Ba2PbO4 (I4/mmm): theory against experiment

Band gap: experiment: 1.45 eV (powder, diffuse reflectance); 1.7 eV (tetragonal, powder) | calculated: HSE06+D3 2.66 eV
Volume: experiment: 17.44 Å³/atom (diffraction); 17.53 Å³/atom (diffraction) | calculated: HSE06+D3 17.02 Å³/atom
Density: experiment: 7.34 g/cm³ (tetragonal) | calculated: HSE06+D3 7.61 g/cm³